{"formula": "PtSbTe", "sg": "P2₁3", "xc": "a Pourbaix diagram (r2SCAN, with tabulated energies of ions and oxides)", "fraction of atoms, not counting oxygen and hydrogen, that pass into solution or the gas phase at pH 1 and a potential of 0.8 V [%]": 33, "volume ratio of oxygen-containing solid products to the parent phase at pH 1 and 0.8 V": 0.5, "Pourbaix decomposition energy at pH 1 and 0.8 V [eV per atom]": 0.81}